Computed values

Q: What does DFT (PBEsol) give for TiCo7 (Fm-3m, cubic)?
A: The E_f is -0.09 eV atom⁻¹.

Task: estimate the hybrid DFT (HSE06) result for Tl3BiTe4 (I4/mmm) (remark: without LO-TO splitting).
Answer: ω_max(Γ) 100 cm-1

Q: What does DFT (PBEsol) give for ordered Sc0.5Ga0.5N (P2/m, monoclinic) (+2.4% biaxial strain in the (100) plane, other dimensions held)?
A: The calculated min. direct gap is 1.153 eV.

Q: What does vdW-DF3-opt1 give for ZrRh2Cu (P4/mmm)?
A: The near-Fermi-level density of states (DOS, window half-width ≈ 0.2 eV) is 0.844 states/eV per atom and the Fermi velocity averaged over the Fermi surface is 3.063 10⁵ m/s.

Q: What does QSGW give for scandium oxysulphide (P-3m1, trigonal) (-1.5% uniaxial strain along [0001])?
A: The calculated Eg is 4.56 eV.

Task: estimate the DFT (r2SCAN) result for MgCoGe (P4/nmm, tetragonal) (+1.5% biaxial strain in the (001) plane).
Answer: ε⊥ (normal to the (001) plane) -1.227 %

Q: What does hybrid DFT (HSE06) give for AlBN2 (P3m1, trigonal) (at 4 GPa)?
A: The calculated Eg is 5.64 eV.

Q: What does SevenNet-l3i5 (machine-learned potential) give for NbVMo4 (Cmmm, orthorhombic)?
A: The E_f is -0.07 eV atom⁻¹.

Q: What does AM05 give for GaAl2PAs2 (Immm, orthorhombic)?
A: The E_f is -0.17 eV atom⁻¹.

Q: What does DFT (r2SCAN) give for trigold nitride (Pm-3m, cubic) (remark: without LO-TO splitting)?
A: The ω_max(Γ) is 440 cm-1.

Q: What does Stillinger-Weber (force field) give for ordered CdS0.8Te0.2 (I-4, tetragonal)?
A: The elastic stiffness coefficient c44 is 40.24 GPa, the polycrystalline Poisson's ratio ν (Hill average) is 0.242, the longitudinal sound speed in the polycrystalline material is 4.506 km/s, the isotropic aggregate VS is 2.628 km/s and the Debye temperature derived from elastic moduli is 291.2 K.

Q: What does hybrid DFT (HSE06) give for RuPt2 (C2/m, monoclinic)?
A: The calculated Eg is 0.00 eV.

Task: estimate the DFT (PBEsol) result for ordered Sc0.25In0.5Al0.25N (Amm2, orthorhombic).
Answer: calculated min. direct gap 1.326 eV

Q: What does DFT (PBEsol) give for AgInSnS4 (I-4, tetragonal)?
A: The calculated Eg is 1.04 eV.

Task: estimate the DFT-LDA result for Bi2Te2Se (Immm, orthorhombic) (remark: without LO-TO splitting).
Answer: ω_max(Γ) 136 cm-1
In experiments on Bi2Te2Se (R-3m), the highest zone-centre phonon is 155 cm⁻¹ (at 10 K, by Raman scattering, on a single crystal).

Q: What does SCAN+rVV10 give for ordered CdS0.5Te0.5 (Pmn2_1, orthorhombic) (at 1.5 GPa)?
A: The cell volume per atom is 28.5 Å³ per atom.